Ba4Al6O12Te in #217 by PBEsol -> calculated minimum direct energy gap 2.716 eV
Rb2TeO2F4 in #87, -1.5% [100] uniaxial strain by HSE06 -> calculated minimum direct energy gap 5.384 eV, median photon energy hν for optical transitions 14.95 eV, elastic strain energy 0.349 meV per atom, axial stress under uniaxial loading (tensile positive) -0.207 GPa
chalcopyrite AgInSe2 in #122 by GW (G₀W₀@HSE06) -> calculated minimum direct energy gap 0.988 eV, median photon energy hν for optical transitions 5.179 eV [observed: band gap 1.24 eV (chalcopyrite, direct)]
Pt4P2O9 in Pnma by HSE06 -> calculated minimum direct energy gap 1.388 eV
MgCdHg4S6 in #8, uniaxially strained by +1.6% along [100], zero transverse strain by HSE06 -> calculated minimum direct energy gap 1.334 eV, elastic strain energy 1.619 meV per atom, axial stress under uniaxial loading (tensile positive) 1.334 GPa
Sc2TiO5 in Cmcm, +2.4% biaxial strain in the (001) plane by HSE06 -> calculated minimum direct energy gap 4.804 eV
GeFBr in #11, lattice fixed to that of SnFBr by HSE06 -> calculated minimum direct energy gap 4.058 eV, mh* (harmonic average over directions) 0.794 m_0
Ge6H16O4P2 in P-1 by DD-r2SCANH -> calculated minimum direct energy gap 5.337 eV
Mg2YTaO6 in R3 by HSE06 -> calculated minimum direct energy gap 6.194 eV
hcp Ar in #194 by HSE06+D3 -> calculated minimum direct energy gap 10.20 eV, VRH shear modulus G 1.27 GPa, E_Hill 3.27 GPa, stiffness matrix element C11 4.45 GPa, stiffness matrix element C12 1.87 GPa, stiffness matrix element C13 1.37 GPa [observed: Ar (Fm-3m): band gap 14.2 eV (exciton series limit in absorption and reflection); Ar (solid, Fm-3m): shear modulus 1 GPa (76.8 K, Hill average of single-crystal elastic constants), Young's modulus 3.5 GPa (0 K)]
Tl3ClBr2 in #164 by HSEsol+SOC -> calculated minimum direct energy gap 2.373 eV, VRH shear modulus G 7.23 GPa, E_Hill 19.50 GPa, stiffness matrix element C11 31.30 GPa, stiffness matrix element C12 14.14 GPa, stiffness matrix element C13 19.32 GPa
Hf2ZrNi4As4 in #121, lattice fixed to that of Hf2ZrNi4Sb4 by HISS -> calculated minimum direct energy gap 1.244 eV, mh* (harmonic average over directions) 0.262 m_0
NaB6C in Amm2, +1% biaxial strain in the (001) plane by DD-r2SCANH -> calculated minimum direct energy gap 2.591 eV
Ba5Hf4O13 in #139, -1% [001] uniaxial strain by HSE06 -> calculated minimum direct energy gap 5.276 eV
C2H4N2Se2 in #14 by HISS+SOC -> calculated minimum direct energy gap 3.031 eV, mh* (harmonic average over directions) 1.309 m_0
CSe2 in Pa-3 by HSEsol -> calculated minimum direct energy gap 3.234 eV, mh* (harmonic average over directions) 1.083 m_0
C6Br4O6Ru2 in C2/m, +2.4% shear strain between [100] and [010] by HSE06+D3 -> calculated minimum direct energy gap 3.587 eV, elastic strain energy 0.176 meV per atom, shear stress σs 0.109 GPa
InAl2Sb3 in Imm2 by WC -> calculated minimum direct energy gap 0.693 eV
K2HgTiSe4 in #121 by LDA -> calculated minimum direct energy gap 1.704 eV
ZrSiO4 in I41/amd by WC -> calculated minimum direct energy gap 4.656 eV
kyanite (Al2SiO5) in P-1, -1.6% uniaxial strain along [100] by PBE0@PBE -> calculated minimum direct energy gap 8.695 eV [observed: unstrained Al2SiO5 (kyanite, P-1): band gap 9.4 eV (300 K, normal-incidence specular reflectance)]
InAlS3 in #194 by HSE06@PBE -> calculated minimum direct energy gap 2.211 eV
NiGeO2 in P1, at 2 GPa by SOGGA11-X (remark: doubtful) -> calculated minimum direct energy gap 2.546 eV
SrGe2I6 in #12, (001) plane strained biaxially by +2% by GW (G₀W₀@r2SCAN) -> calculated minimum direct energy gap 3.508 eV
BaCaAg2As2 in #164, -1.5% [11-20] uniaxial strain by r²SCAN -> calculated minimum direct energy gap 0.209 eV
ZnIn2GeO6 in #146, uniaxially strained by -2.4% along [0001], zero transverse strain by HSE06 -> calculated minimum direct energy gap 3.499 eV, elastic strain energy 4.746 meV per atom, axial stress under uniaxial loading (tensile positive) -5.152 GPa
rutile SnO2 by PBEsol+D3 -> calculated minimum direct energy gap 0.397 eV [observed: band gap 3.6 eV (n-type)]
BaCaSr2Zn2Bi4 in #8, +3% biaxial strain parallel to (001), zero out-of-plane strain by HSE06 -> calculated minimum direct energy gap 0.174 eV
YWN3 in #15, at p = 5 GPa by r²SCAN -> calculated minimum direct energy gap 2.843 eV
La2OSeF2 in #166, at p = 16 GPa by PBEsol -> calculated minimum direct energy gap 3.095 eV
Cu2CdSnTe4 in #121, +3% [100] uniaxial strain by r2SCAN0 -> calculated minimum direct energy gap 1.345 eV
Sr2AlNbO6 in Fm-3m, +3% biaxial strain in the (001) plane by HSE06 -> calculated minimum direct energy gap 4.425 eV, elastic strain energy 20.56 meV per atom, average in-plane normal stress (+ tensile, − compressive) 8.824 GPa